[PET-MAD-S 1.6 (machine-learned potential)] rhombohedral PdAu2Sn4 (space group R-3m, no. 166), uniaxial [0001] strain of +2%: volume = 23.2 Å³ per atom
[DFT-HSE06] TiAs (space group P-6m2): volume = 17.3 Å³ per atom
[r2SCAN+rVV10] TiWSe2Te2 (space group P-6m2): volume = 23.8 Å³ per atom
[HISS] rhombohedral RbCd2BO3Cl2 (space group R32, no. 155): volume = 25.5 Å³ per atom
[DFT-HSE06] cubic Hf2RuCu (space group Fm-3m, no. 225): volume = 17.0 Å³ per atom
[DFT-PBEsol] trigonal BaMoAsO6 (space group P312, no. 149) (remark: doubtful): volume = 14.4 Å³ per atom
[PET-MAD-S 1.6+D3(BJ) (machine-learned potential)] triclinic HgI2Br (space group P1, no. 1): volume = 37.7 Å³ per atom
[DFT-r2SCAN] tetragonal HgHfPd (space group P4/nmm, no. 129): volume = 19.4 Å³ per atom
[DFT-r2SCAN] orthorhombic Mg2CdIr9 (space group Imm2, no. 44): volume = 14.6 Å³ per atom
[optPBE-vdW] rhombohedral Ge3Sb2Se2Te4 (space group R3m, no. 160): volume = 29.8 Å³ per atom
[DFT-r2SCAN] rhombohedral SrSnSe2 (space group R-3m, no. 166): volume = 29.6 Å³ per atom
[DFT-PBEsol] triclinic In2AlGaSe4 (space group P1, no. 1): volume = 25.8 Å³ per atom
[AM05] tetragonal NbPt2Al (space group P4/mmm, no. 123): volume = 14.9 Å³ per atom
[rVV10+U] tetragonal BaNiZnAl2 (space group I4mm, no. 107): volume = 21.6 Å³ per atom
[MACE-MPA-0 (machine-learned potential)] Nb3V3C2N4 (space group P3m1): volume = 10.0 Å³ per atom
[rVV10] monoclinic Zr2PbGeS6Se2 (space group Cm, no. 8), at 3 GPa: volume = 22.3 Å³ per atom
[GFN1-xTB (tight binding)] gallium(III) arsenide: volume = 24.1 Å³ per atom; vs experiment: volume 22.59 Å³/atom (diffraction)
[DFT-HSE06] YRuGa5 (space group P4/mmm): volume = 18.1 Å³ per atom
[DFT-r2SCAN] tetragonal VPt (space group P4/mmm, no. 123), ε_biax = +4.5% in the (100) plane: volume = 15.1 Å³ per atom; vs experiment: unstrained VPt (P4/mmm): volume 14.08 Å³/atom (diffraction)
[DFT-PBEsol] monoclinic InGaSSe2 (space group Cc, no. 9): volume = 25.5 Å³ per atom
[MACE-MPA-0 (machine-learned potential)] tetragonal HfTiNbSn (space group P4mm, no. 99): volume = 19.6 Å³ per atom
[DFT (LDA)] hexagonal Sb2Te (space group P-3m1, no. 164), uniaxial [1-100] strain of -0.8%: volume = 30.2 Å³ per atom
[DFT-HSE06] In4BN2Sb3 (space group R3m): volume = 22.5 Å³ per atom
[PET-OMAD-S (machine-learned potential)] ZrTiWSi6 (space group P2): volume = 14.4 Å³ per atom
[vdW-DF2] orthorhombic La4PtIn3 (space group Pmm2, no. 25): volume = 33.6 Å³ per atom
[SOGGA] Hg3BeSeTe3 (space group Pmm2): volume = 29.3 Å³ per atom
[HSE06+D3(BJ)] triclinic Ta2AgCl12 (space group P-1, no. 2): volume = 25.0 Å³ per atom
[DFT-HSE06] rhombohedral ScAuSe2 (space group R-3m, no. 166): volume = 26.4 Å³ per atom
[DFT-PBEsol] tetragonal ordered Hg0.5Zn0.5Se (space group I-42d, no. 122): volume = 25.3 Å³ per atom
[DFT-PBEsol] orthorhombic Ga3Al2P3Sb2 (space group Imm2, no. 44): volume = 23.3 Å³ per atom
[r2SCAN+rVV10] tetragonal RhSn2 (space group I4/mcm, no. 140): volume = 19.4 Å³ per atom; vs experiment: volume 19.25 Å³/atom (diffraction)
[DFT-r2SCAN] tetragonal Na4Zn (space group I4/mmm, no. 139): volume = 31.1 Å³ per atom